Computed values

With GW (G0W0@r2SCAN), we obtain for Zn3S2Te [Imm2] a calculated min. direct gap of 2.487 eV.

With r2SCAN meta-GGA, we obtain for HfPd2 [I4/mmm] (remark: without LO-TO splitting) a highest-frequency Γ mode without LO–TO splitting of 190 cm⁻¹.

With PET-OMat-S (machine-learned potential), we obtain for C49 TiSi2 [Cmcm] (+4.5% uniaxial strain along [001], other dimensions held) an E_strained − E_unstrained of 22.63 meV/atom and a σ (uniaxial, tension positive) of 10.76 GPa.

With DFT (PBEsol), we obtain for Sr5Se4Te [I4/m] a bulk modulus B of 43 GPa.

With evGW0@PBEsol, we obtain for Na2YBiO4 [P2/m] a calculated bandgap of 3.4 eV.

With HSE06 hybrid DFT, we obtain for MgSn8 [I4/mmm] a mean density of states in a window of roughly ±0.2 eV centred on E_F of 0.459 states/eV per atom.

Calculations on Sn3GeO4 [P1] with r2SCAN+rVV10 yield a highest Γ-point phonon frequency of the simulation cell of 577.7 cm⁻¹ and an energy relative to the composition-weighted average of GeO and SnO in their Pca21 forms of -6.891 meV/atom.

With TPSSh, we obtain for aluminum telluride (Al2Te3) [Cc] (at a pressure of 1.5 GPa) a calculated bandgap of 2.0 eV. When Al2Te3 (phase not stated) at ambient pressure is measured, the band gap is 2.5 eV.

Calculations on Ag4Ta2AsPO12 [P1] with DFT (PBEsol) yield an average electron effective mass of 0.61 m₀.

With HISS, we obtain for V2WMoSi4 [Pmm2] (remark: doubtful: it relaxed to a cell whose proportions differ from the given one's by over 8%) a calculated bandgap of 0.0 eV.

With BEEF-vdW, we obtain for WMnFeAl [F-43m] (+2% (001) biaxial strain, out-of-plane dimension fixed) a mean density of states in a window of roughly ±0.2 eV centred on E_F of 0.223 states/eV per atom, a mean Fermi velocity ⟨v_F⟩ of 2.048 10⁵ m/s, an E_strained − E_unstrained of 16.91 meV/atom and a mean in-plane stress σ_∥ (positive = tensile) of 10.43 GPa.

Calculations on BaLaAu2As2 [P-3m1] (keeping the BaLaNi2As2 lattice) with r2SCAN meta-GGA (remark: doubtful) yield a Drude ħω_p (c-axis component) of 1.017 eV and a c-axis resistivity–mean free path product of 194.6 10⁻¹⁶ Ω m².

Calculations on In3Al2P2Sb3 [R3m] (+3% biaxial strain in the (0001) plane) with GAM yield an E_strained − E_unstrained of 15.44 meV/atom and a mean in-plane stress σ_∥ (positive = tensile) of 2.614 GPa.

With r2SCAN+rVV10, we obtain for FeCoNiZnN [Pmmm] (remark: doubtful: the cell and its end members may not have kept one structure) an energy relative to the composition-weighted average of Fe2NiZnN and Co2NiZnN in their P4/mmm forms of 8.057 meV/atom.

With SCAN, we obtain for Mo4SiGe [I422] an average volume per atom of 15 Å3/atom.

With r2SCAN meta-GGA, we obtain for Ga2Al3P3As2 [Imm2] a distance from Al to its farthest first-shell neighbor of 2.446 Å.

Calculations on IrPt2Fe [Pmmm] with DFT (PBEsol) (remark: not the ground state) yield a mean density of states in a window of roughly ±0.2 eV centred on E_F of 1.278 states/eV per atom, a mean Fermi velocity ⟨v_F⟩ of 2.712 10⁵ m/s, a spin polarization near the Fermi level of -3.36 %, an arithmetic mean of the Voigt and Reuss shear moduli of 109.6 GPa, a Hill-averaged Young's modulus of 289.7 GPa and a maximum local spin moment of 2.931 μB.

Calculations on GaSc3Se3Te3 [Pm] with r2SCAN+rVV10 yield an average volume per atom of 28 Å3/atom.

With r2SCAN meta-GGA, we obtain for hexagonal La2O3 [P-3m1] (remark: without LO-TO splitting) a highest-frequency Γ mode without LO–TO splitting of 441 cm⁻¹. Experimentally, it has a highest zone-centre phonon of 408 cm⁻¹ (single crystal, Raman spectroscopy).

Calculations on Ba2ZrPbO6 [Fm-3m] (-0.5% axial strain in the [111] direction) with MS0 yield an average volume per atom of 15 Å3/atom.

Calculations on RuPdO2 [R-3m] with PET-OMAD-S (machine-learned potential) (remark: without LO-TO splitting) yield a highest-frequency Γ mode without LO–TO splitting of 662 cm⁻¹.

With optB88-vdW, we obtain for PdNb2S6 [C2/m] an average volume per atom of 20 Å3/atom.

Calculations on Mg2CdPd3Zn2 [Immm] with DFT (PBEsol) yield an average volume per atom of 15 Å3/atom.

With rev-vdW-DF2, we obtain for SrHgSn [P6_3mc] (+2% axial strain in the [0001] direction) a mean density of states in a window of roughly ±0.2 eV centred on E_F of 0.198 states/eV per atom.